Simulation summary

* Mg₄N₂Se (No. 63): GW (G0W0@r2SCAN) calculated band gap 2.12 eV
* ZrTaNbSi₆ (zirconium tantalum niobium silicide) (No. 3): SCAN density of electronic states g(E) within roughly 0.2 eV on either side of the Fermi level 0.209 states/eV per atom
* Al₂NP (No. 156), at 5 gigapascals: DFT (LDA) atomic volume 14.1 A^3/atom
* Pt7Cu (Fm-3m): DFT-PBEsol density of electronic states g(E) within roughly 0.2 eV on either side of the Fermi level 1.182 states/eV per atom
* Ta2Si3C4Ge (I-4m2): DFT-r2SCAN (remark: without LO-TO splitting) highest phonon wavenumber at q = 0 (without LO–TO splitting) 733 1/cm
* V₂IrCu intermetallic (No. 123): DFT-r2SCAN in-plane ρλ product 4.792 10⁻¹⁶ Ω m², ρ × λ parallel to the c axis 10.68 10⁻¹⁶ Ω m²
* CaZn₂P₂ (calcium zinc phosphide) (No. 164), biaxial ε_∥ = -3%, (0001) plane: DFT-PBEsol (remark: doubtful) lattice thermal conductivity in the c direction at room temperature 5.366 W m-1 K-1; vs experiment: unstrained CaZn2P2 (P-3m1): thermal conductivity 3.3 W/(m K) (295 K, experimental lattice thermal conductivity)
* SrYAgSe₃ (strontium yttrium silver selenide) (No. 63): DFT-r2SCAN calculated band gap 1.78 eV
* Rb₃BiSe₄ (rubidium bismuth selenide) (No. 217): PET-OMAD-S (machine-learned potential) wavenumber of the lowest-lying optical phonon at the Brillouin zone centre (negative if imaginary) 42.08 1/cm
* AgGa2SbTe2 (I-4m2), on the lattice of AgGa2AsTe2: MS2 (remark: doubtful: the gap is so narrow that the bands may be crossed or inverted) calculated band gap 0.11 eV
* V₃Mo₂Rh intermetallic (No. 123): DFT (LDA) density of electronic states g(E) within roughly 0.2 eV on either side of the Fermi level 0.859 states/eV per atom
* MgPb₄S₄Se (No. 166): PBE0 atomic volume 25.3 A^3/atom